{"formula": "CsCl-type CaPd", "sg": "Pm-3m", "case": "(110) surface plane, 14.7-Å-thick slab", "xc": "hybrid DFT (HSE06)", "computed electronic band gap [eV]": 0.00}
{"formula": "Sc4Se3S", "sg": "Cmmm", "case": "P substituting for Se (site 2 of 2), 1 in 12", "xc": "DFT (PBEsol)", "substitutional energy [eV]": -0.19}
{"formula": "Cs2PdAuO4", "sg": "Amm2", "xc": "r2SCAN+D3(BJ)", "E_form [eV atom⁻¹]": -0.90}
{"formula": "Nb3B2", "sg": "P4/mbm", "case": "Br substituting for B, 1 in 12", "xc": "r2SCAN+D3(BJ)", "substitutional energy [eV]": 4.11}
{"formula": "Ti4TaCo5", "sg": "P4/mmm", "xc": "PET-OMat-S (machine-learned potential)", "softest optical mode frequency at q = 0 (negative if unstable) [cm-1]": 57.87}
{"formula": "LiZnPO4", "sg": "I-4", "case": "Ge substitutional on P, substitution level 1/5", "xc": "DFT-LDA", "remark": "doubtful: it includes the strain energy of another functional's geometry", "substitutional energy [eV]": 5.51}
{"formula": "Cs3IrO4", "sg": "I4/mmm", "xc": "HISS", "computed E_gap (HOMO-LUMO) [eV]": 2.366, "largest local spin magnetic moment μ_spin [Bohr magnetons]": 0.855}
{"formula": "ordered PbSe0.5Te0.5", "sg": "C2/m", "xc": "BEEF-vdW", "computed minimum direct band gap [eV]": 0.671, "observed": "PbSe0.5Te0.5 (alloy, Fm-3m): band gap = 0.3 eV (300 K, optical gap)"}
{"formula": "Ta4Co5", "sg": "I4/mmm", "xc": "EAM (force field)", "softest optical mode frequency at q = 0 (negative if unstable) [cm-1]": 102.8}
{"formula": "SrBi2O6", "sg": "P6_3/mcm", "case": "neutral Li at an interstitial site, pure-element reservoirs, 36-atom supercell", "xc": "MACE-MPA-0 (machine-learned potential)", "energy of formation [eV]": -3.25}
{"formula": "NaAgN2O4", "sg": "Fdd2", "case": "(010) surface plane, 8.3-Å-thick slab", "xc": "CHGNet 0.3.0 (machine-learned potential)", "E_surf [J/m2]": 0.19}
{"formula": "HfTaNb", "sg": "P3m1", "case": "(11-20) surface plane, 9.4-Å-thick slab", "xc": "r2SCAN+SOC", "computed electronic band gap [eV]": 0.00}
{"formula": "Ta2W2S7Te", "sg": "P1", "xc": "r2SCAN+D3(BJ)", "D(E) averaged from about 0.4 eV below to about 0.4 eV above EF [states/eV per atom]": 0.428}
{"formula": "Ca2BiF", "sg": "P4/nmm", "case": "(100) surface, 11.6 Å film", "xc": "HSEsol+SOC", "E_vac − E_CBM [eV]": 2.22}
{"formula": "Rh2O3(II)-type Fe2O3", "case": "Mn substitutional on Fe, substitution level 1/16", "xc": "r2SCAN+rVV10", "total magnetic moment per cell [Bohr magnetons]": 77, "largest local spin magnetic moment μ_spin [Bohr magnetons]": 4.053}
{"formula": "Mg3Pt3Zn2", "sg": "P6_3/mcm", "case": "Al substitutional on Zn, substitution level 1/8", "xc": "GAM", "D(E) averaged from about 0.4 eV below to about 0.4 eV above EF [states/eV per atom]": 0.387}
{"formula": "Zr3TaC2N2", "sg": "R-3m", "xc": "r2SCAN-L", "D(E) averaged from about 0.4 eV below to about 0.4 eV above EF [states/eV per atom]": 0.305}
{"formula": "Ta4Ru", "sg": "I4/m", "case": "(100) surface plane, 10.8-Å-thick slab", "xc": "DFT (PBEsol)", "E_surf [J/m2]": 3.01}
{"formula": "HfCrN", "sg": "P4/nmm", "case": "Ni substitutional on Cr, substitution level 1/8", "xc": "hybrid DFT (HSE06)", "remark": "doubtful", "total magnetic moment per cell [Bohr magnetons]": 1.615, "largest local spin magnetic moment μ_spin [Bohr magnetons]": 3.346}
{"formula": "BaAu4Bi", "sg": "F-43m", "case": "Pt substitutional on Au, substitution level 1/16", "xc": "optPBE-vdW", "D(E) averaged from about 0.4 eV below to about 0.4 eV above EF [states/eV per atom]": 0.373}
{"formula": "RuRh2Al3", "sg": "P4/mmm", "case": "neutral Al monovacancy (14-fold site), pure-element reservoirs, 24-atom supercell", "xc": "TPSS", "remark": "doubtful: it includes the strain energy of another functional's geometry", "energy of formation [eV]": 4.27}
{"formula": "ordered Zn0.4Cd0.6Se0.1S0.1Te0.8", "sg": "P1", "xc": "PET-MAD-S 1.6 (machine-learned potential)", "Voigt–Reuss–Hill shear modulus [GPa]": 17.39, "Hill-averaged Young's modulus [GPa]": 46.07, "highest Γ-point phonon frequency of the simulation cell [cm-1]": 275.2, "mixing energy relative to Zn2Cd3SeTe4 and Zn2Cd3STe4 in the Cm structure [meV/atom]": 0.201, "polycrystalline Poisson's ratio ν (Hill average)": 0.325, "longitudinal acoustic velocity (polycrystalline average) [km s⁻¹]": 3.460}
{"formula": "PdBiAs", "sg": "P2_13", "case": "(001) surface plane, 12.7-Å-thick slab", "xc": "r2SCAN+SOC", "computed electronic band gap [eV]": 0.00}
{"formula": "Nb4GeSe8", "sg": "F-43m", "xc": "r2SCAN+SOC", "remark": "doubtful: it includes the strain energy of another functional's geometry", "E_form [eV atom⁻¹]": -0.85}
{"formula": "Fe5B2Si", "sg": "I4/mcm", "case": "Be substitutional on Si, substitution level 1/4", "xc": "HISS", "D(E) averaged from about 0.4 eV below to about 0.4 eV above EF [states/eV per atom]": 0.221, "spin polarisation near the Fermi level [%]": -19.85, "total magnetic moment per cell [Bohr magnetons]": 52.13, "largest local spin magnetic moment μ_spin [Bohr magnetons]": 2.968}
{"formula": "filled skutterudite BaPt4Ge12", "case": "Pd substitutional on Pt, substitution level 1/8", "xc": "rev-vdW-DF2", "substitutional energy [eV]": 0.47}
{"formula": "perovskite BaSnO3", "case": "B substitutional on Sn, substitution level 1/8", "xc": "vdW-DF-cx", "total magnetic moment per cell [Bohr magnetons]": 1, "largest local spin magnetic moment μ_spin [Bohr magnetons]": 0.211}
{"formula": "Hf6PdAs2", "sg": "P31m", "case": "Y substituting for Hf (4-fold site), 1 in 18", "xc": "DFT (r2SCAN)", "lattice parameter a [Å]": 7.542, "lattice constant c [Å]": 3.587, "average distance from the dopant site to its 4 nearest neighbors [Å]": 2.788, "relative change in mean atomic volume [%]": 1.383}
{"formula": "Hf2FeCu", "sg": "P4/mmm", "case": "(110) surface, 6.6 Å film", "xc": "HSE12", "remark": "doubtful", "workfunction [eV]": 4.12}
{"formula": "BaCd", "sg": "Pm-3m", "case": "(110) surface plane, 5.9-Å-thick slab", "xc": "DFT (PBEsol)", "E_surf [J/m2]": 0.49}
{"formula": "Pt2Pd9Cu", "sg": "P4/mmm", "case": "neutral Cu on the Pt site, pure-element reservoirs, 48-atom supercell", "xc": "DFT (PBEsol)", "energy of formation [eV]": -0.08}
{"formula": "Mn2Co3Ge", "sg": "P-3m1", "xc": "DFT (r2SCAN)", "D(E) averaged from about 0.4 eV below to about 0.4 eV above EF [states/eV per atom]": 0.505, "spin polarisation near the Fermi level [%]": 59.86, "largest local spin magnetic moment μ_spin [Bohr magnetons]": 3.232}